According to PBEsol+D3, sinoite (Si$_{2}$N$_{2}$O) has a volume of 11.7 A^3/atom. Experimentally, it has a volume of 11.82 Å³/atom (diffraction). At the PBEsol level, the (10-10) surface of Na2LiGa3S3Se3 [P31m] (11.1 Å film) (remark: doubtful: the cells may differ in a second way, such as a distortion that only some of them made, so their differences needn't come from the stated change) shows a CBM depth below vacuum of 3.96 eV. At the PBEsol level, the (0 0 1) surface plane of B20 AuBe (11.6 Å film) shows a mean distance to the closest neighbouring atom of 2.396 Å, a film thickness (nucleus to nucleus) of 9.941 Å and a minimum atomic pair distance r$_{min}$ of 2.311 Å. According to PBEsol, a (11-20) film of TiTaC (about 9 Å thick, with V for the outermost Ta) has a mean distance to the closest neighbouring atom of 2.043 Å, a distance between the outermost atomic planes of 7.505 Å and a separation between a replacement atom and the closest atom in the rest of the thin film of 1.896 Å. According to PBE, the (3 1 1) surface plane of face-centered cubic Cu (17.0 Å film) has a density of states within about 0.2 eV of the Fermi energy of 0.278 states/eV per atom. According to rev-vdW-DF2, GeBiSb$_{3}$Te$_{7}$ [P3m1] has a unit-cell parameter a of 4.325 Å and a cell parameter along the c axis of 23.73 Å. According to LDA, the (11$\bar{2}$0) surface plane of ScAlO$_{3}$ [R$\bar{3}$] (10.0 Å film) has a CBM depth below vacuum of 3.02 eV. According to HSE06, SiCO4 [C2221] has a calculated minimum direct energy gap of 8.375 eV.